crystal  symmetry  functional  calculated energy gap [eV]  lab value
tin(II) oxide  Pmn2_1  HSE  2.09  SnO (P4/nmm): band gap 0.7 eV
dipalladium silicide  R-3m  PBEsol+DMFT  0.00  Pd2Si (P-62m): band gap 0 eV (a metal, no gap)